First-principles data

Calculations on Ni₂Cu₃ (C2/m) (-3% [100] uniaxial strain) with r²SCAN yield a lattice constant a of 8.040 Å, a lattice constant b of 2.499 Å, a lattice constant c of 6.119 Å, a density of 9.425 g/cm³, a mean distance to the nearest neighbour of 2.419 Å and a shortest distance from Ni to its first shell of neighbours of 2.423 Å.
With r²SCAN, we obtain for ordered NiSi₀.₂₅Ge₀.₇₅ (Pm) (biaxial ε_∥ = +2%, (001) plane) a lattice constant a of 5.389 Å, a lattice constant b of 3.468 Å, a lattice constant c of 5.643 Å, a density of 7.570 g/cm³, a mean distance to the nearest neighbour of 2.321 Å and a shortest distance from Ni to its first shell of neighbours of 2.267 Å.
Calculations on BiSb₃Te₆ (Cm) (biaxial ε_∥ = +2%, (100) plane) with PBE+D3(BJ) yield a lattice constant a of 14.96 Å, a lattice constant b of 4.344 Å, a lattice constant c of 9.864 Å, a density of 6.981 g/cm³, a mean distance to the nearest neighbour of 2.913 Å and a shortest distance from Sb to its first shell of neighbours of 2.869 Å.
Calculations on ordered Sr₀.₅Ca₀.₅TiO₃ (I-42m) (biaxial ε_∥ = -1.2%, (001) plane) with r²SCAN yield a lattice constant a of 5.367 Å, a lattice constant c of 7.895 Å, a density of 4.665 g/cm³, a mean distance to the nearest neighbour of 2.055 Å, a shortest distance from O to its first shell of neighbours of 1.936 Å and a longest distance from O to its first shell of neighbours of 1.974 Å.
Calculations on rutile MoO₂ (P4₂/mnm) with PBE yield a lattice constant a of 4.668 Å, a lattice constant c of 3.196 Å, a density of 6.100 g/cm³, a mean distance to the nearest neighbour of 2.013 Å, a shortest distance from Mo to its first shell of neighbours of 2.013 Å and a longest distance from Mo to its first shell of neighbours of 2.053 Å. Measurements on MoO2 (P42/mnm) find a = 4.847, c = 2.814 Å (diffraction). Measurements on MoO2 (P21/c) find a density of 6470 kg/m³ (298 K).
Calculations on IrCoGe₂ (P2₁) with PBE yield a lattice constant a of 4.834 Å, a lattice constant b of 4.830 Å, a lattice constant c of 4.846 Å, a density of 11.64 g/cm³, a mean distance to the nearest neighbour of 2.374 Å and a β of the conventional cell of 90.48 °.
Calculations on Sn2SiGeO8 (P1) (+1.6% biaxial strain in the (010) plane) with PBEsol yield a lattice constant a of 5.310 Å, a lattice constant b of 5.236 Å, a lattice constant c of 9.293 Å, a density of 3.490 g/cm³, a mean distance to the nearest neighbour of 1.783 Å and a shortest distance from Ge to its first shell of neighbours of 1.747 Å.
With PBE+U, we obtain for Ca2CdCo3O6 (Fmmm) a lattice constant a of 9.042 Å, a lattice constant b of 11.17 Å and a lattice constant c of 12.85 Å.
With PBE+U, we obtain for Mn2Cr3FeO8 (R-3m) a lattice constant a of 6.089 Å and a lattice constant c of 14.86 Å.
With PBE+U, we obtain for SrCo₃Ru₄O₁₂ (Im-3) a lattice constant a of 7.542 Å.
Calculations on CrB₄ (Immm) (biaxial ε_∥ = +1%, (010) plane) with PBEsol yield a lattice constant a of 2.859 Å, a lattice constant b of 4.698 Å, a lattice constant c of 5.521 Å, a density of 4.266 g/cm³, a mean distance to the nearest neighbour of 1.814 Å and a shortest distance from B to its first shell of neighbours of 1.741 Å. Experimentally, CrB4 (Immm) has a = 2.866, b = 4.744, c = 5.477 Å (diffraction, on the paper's own axes). Experimentally, unstrained CrB4 (Pnnm) has a density of 4.25 g/cm³ (theoretical density).
Calculations on ordered W₀.₅Mo₀.₅Si₂ (Cmme) with PBEsol yield a lattice constant a of 4.527 Å, a lattice constant b of 7.828 Å, a lattice constant c of 9.052 Å, a density of 8.120 g/cm³, a mean distance to the nearest neighbour of 2.592 Å and a shortest distance from W to its first shell of neighbours of 2.607 Å.
With PBEsol, we obtain for MnTe (P6₃/mmc) (at p = 2 GPa) a lattice constant a of 3.926 Å, a lattice constant c of 6.131 Å, a density of 7.408 g/cm³, a mean distance to the nearest neighbour of 2.736 Å, a shortest distance from Mn to its first shell of neighbours of 2.736 Å and a longest distance from Mn to its first shell of neighbours of 3.065 Å. Measurements on MnTe (P63/mmc) at ambient pressure find a = 4.116, c = 6.661 Å (polycrystal, 4 K, neutron powder diffraction). Measurements on MnTe (hexagonal, P63/mmc) at ambient pressure find a density of 6 g/cm³ (298 K).
With LDA, we obtain for ordered Sn₀.₂₅Si₀.₇₅ (P3m1) (+1.6% [11-20] uniaxial strain) a lattice constant a of 3.993 Å, a lattice constant c of 6.616 Å, a density of 3.649 g/cm³, a mean distance to the nearest neighbour of 2.406 Å, a shortest distance from Si to its first shell of neighbours of 2.350 Å and a longest distance from Si to its first shell of neighbours of 2.581 Å.
Calculations on ordered Hf₀.₅Ti₀.₅Si (P2₁/m) (biaxial ε_∥ = +3%, (100) plane) with PBE yield a lattice constant a of 5.067 Å, a lattice constant b of 3.830 Å, a lattice constant c of 6.963 Å, a density of 6.943 g/cm³, a mean distance to the nearest neighbour of 2.569 Å and a shortest distance from Si to its first shell of neighbours of 2.463 Å.
Calculations on ordered SnS₁.₂₅Se₀.₇₅ (Cm) with PBEsol yield a lattice constant a of 12.76 Å, a lattice constant b of 7.551 Å, a lattice constant c of 7.375 Å, a density of 4.951 g/cm³, a mean distance to the nearest neighbour of 2.608 Å and a β of the conventional cell of 124.6 °.
With PBEsol, we obtain for 2H-BaMnO₃ (P6₃/mmc) (biaxial ε_∥ = +1.5%, (0001) plane) a lattice constant a of 5.747 Å, a lattice constant c of 4.858 Å, a density of 5.743 g/cm³, a mean distance to the nearest neighbour of 2.104 Å, a shortest distance from Mn to its first shell of neighbours of 1.910 Å and a longest distance from Mn to its first shell of neighbours of 1.910 Å. When unstrained BaMnO3 (P63/mmc) is measured, a = 5.699, c = 4.814 Å (diffraction). When unstrained BaMnO3 (β, hexagonal, P63/mmc) is measured, the density is 6.07 g/cm³ (pycnometry).
With PBEsol, we obtain for ordered W₀.₇₅Mo₀.₂₅O₃ (Pmm2) (-3% [010] uniaxial strain) a lattice constant a of 5.383 Å, a lattice constant b of 10.29 Å, a lattice constant c of 3.984 Å, a density of 6.320 g/cm³, a mean distance to the nearest neighbour of 1.811 Å and a shortest distance from O to its first shell of neighbours of 1.711 Å.
With LDA, we obtain for Pt₂CuAl (P4/mmm) (+1.5% [110] uniaxial strain) a lattice constant a of 3.954 Å, a lattice constant c of 3.439 Å, a density of 14.84 g/cm³, a mean distance to the nearest neighbour of 2.620 Å, a shortest distance from Pt to its first shell of neighbours of 2.620 Å and a longest distance from Pt to its first shell of neighbours of 2.817 Å.
Calculations on SnWO5 (Cc) with r²SCAN yield a lattice constant a of 13.04 Å, a lattice constant b of 4.849 Å, a lattice constant c of 5.527 Å, a density of 7.538 g/cm³, a mean distance to the nearest neighbour of 1.873 Å and a β of the conventional cell of 105.3 °.
Calculations on NaInS₂ (R-3m) (biaxial ε_∥ = +3%, (0001) plane) with PBEsol yield a lattice constant a of 3.914 Å, a lattice constant c of 19.48 Å, a density of 3.893 g/cm³, a mean distance to the nearest neighbour of 2.727 Å, a shortest distance from In to its first shell of neighbours of 2.667 Å and a longest distance from In to its first shell of neighbours of 2.667 Å. In experiments on unstrained NaInS2 (R-3m), a = 3.803, c = 19.89 Å (powder, X-ray diffraction).
Calculations on TaSbO5 (Pm) (+1.6% biaxial strain in the (100) plane) with LDA yield a lattice constant a of 3.827 Å, a lattice constant b of 3.874 Å, a lattice constant c of 6.801 Å, a density of 6.604 g/cm³, a mean distance to the nearest neighbour of 1.929 Å and a shortest distance from Sb to its first shell of neighbours of 1.936 Å.
Calculations on Ni3Cu3Sn2 (R-3m) (at 10 GPa) with PBE yield a lattice constant a of 4.184 Å, a lattice constant c of 20.51 Å, a density of 9.678 g/cm³, a mean distance to the nearest neighbour of 2.513 Å, a shortest distance from Cu to its first shell of neighbours of 2.475 Å and a longest distance from Cu to its first shell of neighbours of 2.934 Å.
With PBE+U, we obtain for Sr₄V₂O₇ (Cmce) a lattice constant a of 13.09 Å, a lattice constant b of 5.576 Å and a lattice constant c of 10.69 Å.